CdMg7S6Se2 (P3m1), +3% biaxial strain in the (0001) plane
functional: HSE06 hybrid DFT
computed smallest direct gap: 3.384 eV
hole mass (harmonic mean over directions): 0.765 m_e
energy relative to the unstrained cell: 13.11 meV/atom
mean in-plane stress, positive in tension: 2.908 GPa

TiSiC2 (Pmc21)
functional: PET-MAD-S 1.6 (machine-learned potential)
bulk modulus: 148 GPa

C12H24MnN6O2S4 (P21/c), at 2 GPa
functional: optB88-vdW+U
magnetic moment: 0.10 μB per atom

TaAuGa2 (P4/mmm)
functional: TM
computed band gap: 0.00 eV

BaCaCdP2 (Cmc21), cell parameters taken from BaCaZnP2
functional: PBEsol+D3
electron effective mass: 0.35 electron masses

In3AlGaP2As3 (Pm), -2.4% strain along the [001] axis, no transverse cell relaxation
functional: HSE06 hybrid DFT
computed band gap: 1.20 eV

HfWMn4 (F-43m), uniaxial strain ε = +3% along [111]
functional: r2SCAN meta-GGA
energy relative to the unstrained cell: 9.535 meV/atom
uniaxial stress, positive in tension: 7.574 GPa

Zr3Pt2NiGe3 (P3m1), -0.5% biaxial strain in the (11-20) plane
functional: GGA-PBEsol
remark: doubtful
electron effective mass: 1.14 electron masses

InGeTe3 (R-3), -1.5% isotropic strain within the (0001) plane
functional: rev-vdW-DF2
volume: 31.2 Å³ per atom

NbIr (P4/mmm), uniaxial strain ε = +1% along [001]
functional: SCAN
volume: 15.5 Å³ per atom
measured: unstrained NbIr (P4/mmm): volume = 15.65 Å³/atom (diffraction)

Lu6O6SeS2 (P-31m)
functional: MACE-MPA-0 (machine-learned potential)
elastic constant C44: 76.13 GPa
Poisson's ratio (Hill average): 0.249
longitudinal speed of sound in a polycrystal: 4.915 km/s
transverse speed of sound in a polycrystal: 2.840 km/s
elastic Debye temperature: 375.6 K

Nb8Ru (I4/mmm), +0.5% uniaxial strain along [100]
functional: SG4
computed band gap: 0.00 eV